Simulation summary

ordered Ge1.5Si1.5N4 in C2, +3% biaxial strain parallel to (100)
functional: DFT-PBEsol
effective mass of electrons: 0.32 mₑ

Cd3SeTe2 in Cm, +0.5% uniaxial deformation along [001]
functional: DFT-PBEsol
remark: doubtful: the differences between the cells may be largely numerical noise or rounding
hole eff. mass (directional harmonic avg.): 0.123 mₑ

TaNbMo2S8 in Pm
functional: GFN1-xTB (tight binding)
density of electronic states g(E) within roughly 0.4 eV on either side of the Fermi level: 0.583 states/eV per atom

Ta3WN4 in Imm2
functional: DFT-PBEsol
V/N: 10.5 Å³/atom

Mn2Co4GeSb in R-3m, -3% biaxial strain parallel to (0001)
functional: DFT-PBE
magnetization M: 1.28 μB/atom

1T-PdTe2, +1.6% (0001) biaxial strain, out-of-plane dimension fixed
functional: DFT-PBEsol
density of electronic states g(E) within roughly 0.2 eV on either side of the Fermi level: 0.468 states/eV per atom
average Fermi velocity: 6.771 10⁵ m/s
strain energy: 6.669 meV per atom
⟨σ∥⟩ (tension positive): 2.704 GPa

ordered W0.8Mo0.2N in P-6m2
functional: DFT-r2SCAN
lattice parameter along the a axis: 2.858 Å
c-axis lattice parameter: 14.47 Å
mass density: 14.62 g cm⁻³
average nearest-neighbor distance: 2.180 Å
shortest W–neighbor distance in the first coordination shell: 2.150 Å
d_max from W to its first coordination shell: 2.203 Å

1T-NiTe2 in P-3m1
functional: DFT (LDA)
V/N: 21.8 Å³/atom
experiment: volume = 22.94 Å³/atom (diffraction)

GaTe, freestanding sheet, biaxially strained in plane by -1.2%
functional: MACE-MPA-0 (machine-learned potential)
min. optical phonon freq. at Γ (imag. as negative): 45.03 1/cm

Sr4ZrTi3O12 in Pmmm, +1% biaxial strain in the (010) plane, other dimensions held
functional: DFT-r2SCAN
effective mass of electrons: 0.68 mₑ

B1 AlN
functional: DFT-PBEsol
transverse sound velocity vt of the polycrystalline aggregate: 7.524 km s⁻¹
θD from elastic constants: 1218 K
experiment: AlN (P63mc): transverse speed of sound = 6.4 km/s (from the single-crystal elastic constants); AlN (wurtzite, P63mc): Debye temperature = 962 K (for T < 300 K)

B2TaNbO8 in I-4m2
functional: DFT (LDA)
computed Eg^dir: 3.125 eV

CeNO4 in Cmcm, +3% uniaxial strain along [100]
functional: MACE-MPA-0 (machine-learned potential)
V/N: 17.5 Å³/atom

BiSbSeTe2, sheet, +4% biaxial strain in its plane
functional: rSCAN
remark: doubtful
VBM depth below vacuum: 5.75 eV

TaSiC2 in P63mc
functional: PET-OMat-S (machine-learned potential)
Hill-averaged shear modulus GH: 82.14 GPa
polycrystalline Young's modulus (Hill): 215.4 GPa
c11: 342.9 GPa
c12: 122.8 GPa
c13: 90.45 GPa
c33: 419.9 GPa

SnBi2Te4, freestanding sheet
functional: HSE06@PBE
VBM depth below vacuum: 5.11 eV

PtNi3Al4 in P4/mmm, +2.4% biaxial strain in the (001) plane, other dimensions held
functional: MACE-MPA-0 (machine-learned potential)
strain energy: 15.36 meV per atom
⟨σ∥⟩ (tension positive): 7.548 GPa

Mn3Cr3O8 in R-3m
functional: DFT-HSE06
remark: not the ground state
magnetization M: 1.64 μB/atom

GeSiO4 in F-43m
functional: HSE06@PBE
computed Eg^dir: 6.036 eV

HfZrS2Se2 in P-3m1, +2% uniaxial deformation along [1-100]
functional: PBE+D3(BJ)
V/N: 23.3 Å³/atom

CSi9 in R3m
functional: DFT-PBE
formation energy from the elements: 0.19 eV atom⁻¹

In3GaTe2Se2 in P3m1, -0.8% biaxial strain parallel to (0001)
functional: PBE+D3(BJ)
out-of-plane strain normal to (0001): 0.631 %

CoPd in Pm-3m
functional: DFT-PBEsol
magnetization M: 1.13 μB/atom
experiment: CoPd (alloy, Fm-3m): saturation moment per atom = 1.165 μB (magnetic induction)

Sr2CdWO6 in Imm2
functional: HSE06@PBE
computed Eg^dir: 4.920 eV